At the r2SCAN level, Ni5Pb in Cmmm shows a magnetization M of 0.36 Bohr magnetons per atom.
According to HSE06, MoN2F4 in P-1 (+1.6% uniaxial strain along [100]) has a magnetization M of 0.29 Bohr magnetons per atom.
According to PBEsol, C2CdNiO6 in R-3 (-1% biaxial strain in the (0001) plane) has a magnetization M of 0.20 Bohr magnetons per atom.
According to TPSS, La2Mn2O3Te2 in I4/mmm (-0.8% biaxial strain in the (100) plane) has a magnetization M of 0.00 Bohr magnetons per atom.
According to r2SCAN, CrF6Ni in R-3 has a magnetization M of 0.00 Bohr magnetons per atom.
According to HSE06, CrNb2CN2 in Immm has a magnetization M of 0.00 Bohr magnetons per atom.
According to r²SCAN+SOC, MnNiPtSc in F-43m (on the lattice of ScMnRhPt) has a magnetization M of 1.24 Bohr magnetons per atom.
According to r²SCAN+SOC, HgTi in Pmma has a magnetization M of 0.68 Bohr magnetons per atom.
According to WC, CoAlGe in P4/nmm has a magnetization M of 0.14 Bohr magnetons per atom.
At the HSE06 level, L10 FePt in P4/mmm (+3% uniaxial strain along [100], other dimensions held) shows a magnetization M of 1.87 Bohr magnetons per atom. As measured, unstrained FePt (P4/mmm) has a net moment of 1.7 μB/atom.
According to r2SCAN, Pt6Sc4TiV in C2/m has a magnetization M of 0.25 Bohr magnetons per atom.
According to PBEsol, Br6MnPt in R-3 has a magnetization M of 0.00 Bohr magnetons per atom.
According to HSE06, CoO6Pt3 in Cmmm (remark: not the ground state) has a magnetization M of 0.30 Bohr magnetons per atom.
At the LDA level, CoMo3 in Immm (+0.5% uniaxial strain along [001]) shows a magnetization M of 0.27 Bohr magnetons per atom.
At the mBEEF level, AuCrS2 in R-3m (-2% biaxial strain in the (10-10) plane) shows a magnetization M of 0.00 Bohr magnetons per atom.
According to SCAN, cobalt metaborate in C2/c (remark: not the ground state) has a magnetization M of 0.43 Bohr magnetons per atom.